Ba2CuPdSn6 intermetallic (Amm2) by r²SCAN → ρ_calc 7.083 g/cm3, mean nearest-neighbor separation 2.866 angstrom, lattice parameter along the a axis 6.985 angstrom, lattice parameter b 6.988 angstrom, c-axis length 11.11 angstrom, average nearest-neighbor distance around Pd (CN = 5) 2.704 angstrom
calcium selenide (CaSe2) (C2/m) by r²SCAN → calculated energy gap 0.61 eV
ordered Mg0.2Zn0.8S0.6Se0.4 (R3m), [1-100] axis strained uniaxially by +2.4% by GW (G₀W₀@r2SCAN) → calculated minimum direct energy gap 2.898 eV
Nb2MoAu intermetallic (Fm-3m) by PBEsol+SOC → calculated energy gap 0.00 eV
Ti2Co intermetallic (I4/mcm) by rVV10 → volume per atom 15.0 Å3/atom [observed: Ti2Co (Fd-3m): volume = 12.70 Å³/atom (diffraction)]
Pd6CuNiZn4 intermetallic (I4/mmm) by r²SCAN → ρ_calc 10.42 g/cm3, mean nearest-neighbor separation 2.591 angstrom, lattice parameter along the a axis 4.285 angstrom, c-axis length 17.74 angstrom, average nearest-neighbor distance around Cu (CN = 14) 2.758 angstrom, average nearest-neighbor distance around Ni (CN = 14) 2.758 angstrom
Ga6N3PAs2 (P31m) by PET-OMAD-S (machine-learned potential) → elastic tensor component C44 38.31 GPa, Poisson's ratio νH in the Hill approximation 0.310, HV (empirical estimate) 6.455 GPa, polycrystalline longitudinal sound velocity 5.331 km s⁻¹, vt (polycrystal) 2.797 km s⁻¹, Debye temperature ΘD from the average sound velocity 367.8 K
FeC2N2SeS (Cm) by PBEsol+SOC (remark: not the ground state) → density of states N(E) averaged over approximately EF ± 0.4 eV 0.471 states/eV per atom, largest local spin magnetic moment μ_spin 3.383 μ_B, magnitude of the largest atomic orbital magnetic moment 0.080 μ_B
Ba2SrIn2As3P (Cm) by HSE → ω_max(Γ) of the simulation cell 250.4 cm^-1, ΔH_mix relative to Ba2SrIn2As4 (C2/m) and Ba2SrIn2P4 (C2/m) 5.991 meV atom⁻¹
WRu3 intermetallic (P6_3/mmc) by HSE → density of states N(E) averaged over approximately EF ± 0.2 eV 0.836 states/eV per atom
WNbCSn (P-3m1) by r2SCAN+SOC → volume per atom 15.3 Å3/atom
TiCu2 (P6/mmm) by optB88-vdW → volume per atom 13.3 Å3/atom
strontium cadmium hydride (SrCd2H6) (P-31m) by GGA-PBEsol → elastic tensor component C33 45.09 GPa, elastic tensor component C44 18.53 GPa, ω_max(Γ) of the simulation cell 1284 cm^-1, Poisson's ratio νH in the Hill approximation 0.387, polycrystalline longitudinal sound velocity 3.447 km s⁻¹, vt (polycrystal) 1.478 km s⁻¹
SrCaBr2 (R-3m) by r2SCAN+D3(BJ) (remark: doubtful: it includes the strain energy of another functional's geometry) → heat of formation -1.72 eV/atom
CuAlS2 (P-4m2), at 9 GPa by r²SCAN → average lattice thermal conductivity at 300 K 12.64 W/(m·K), κL perpendicular to c at 300 K 13.79 W/(m·K), average lattice thermal conductivity of the isotopically pure crystal at 300 K 12.78 W/(m·K)
Ca3GeO5 (P-43m) by HSE12 → volume per atom 14.3 Å3/atom